compound; space group; system; theory; V/N [Å³/atom]; experiment
cubic CrAsS; P213; -; r2SCAN; 17.6; -
orthorhombic ordered Na0.8Li0.2F; Imm2; -; r2SCAN; 11.4; -
triclinic K3CuF5; P-1; -; r2SCAN; 16.4; -
tetragonal LuV2Ga4; I4/mmm; -; r2SCAN; 16.1; -
HfZr2VAl3; P-6m2; -; r2SCAN; 18.4; -
orthorhombic CN2S2Cl2; Pbca; -; rev-vdW-DF2; 19.1; -
Pb3Bi2Ge3O12; P63/m; -; r2SCAN; 15.7; -
orthorhombic Mn2FeCl6; Pbcn; -; r²SCAN+U; 21.8; -
KSbSe2; P-1; -; HSEsol; 30.4; volume 30.48 Å³/atom (diffraction)
PuNi3-type YNi3; -; -; PBE; 14.5; volume 14.57 Å³/atom (diffraction)
tetragonal ScWC2; I41/amd; -; PBE; 11.0; -
rhombohedral TiTa3S8; R3m; -; r²SCAN+rVV10; 19.6; -
rhombohedral Bi5Al3Br12; R32; -; r²SCAN+D4; 37.7; -
orthorhombic Cs4CoO2I; Cmmm; -; r2SCAN; 43.3; -
rhombohedral AgYS2; R-3m; -; PBE; 27.3; -
Ge2Sb2Te5; P3m1; -; r²SCAN+rVV10; 30.0; -
monoclinic Y2MgO2Br4; P21/m; -; r2SCAN; 23.2; -
LiMnTiBr6; C2; -; r²SCAN+U+rVV10; 26.3; -
spinel MnCr2O4; -; -; r2SCAN; 10.6; volume 10.72 Å³/atom (diffraction)
monoclinic Cs4RaU3O12; Cm; no spin; r²SCAN+rVV10; 20.5; -
tetragonal CsLaTiO4; P4/nmm; -; HSE06; 16.3; -
rhombohedral Cu3NbMoO7; R3m; no spin; PBE; 61.3; -
CsAs3O6; P-3m1; -; r²SCAN+rVV10; 18.3; -
BaMgHgAs2; I-4m2; -; r2SCAN; 26.1; -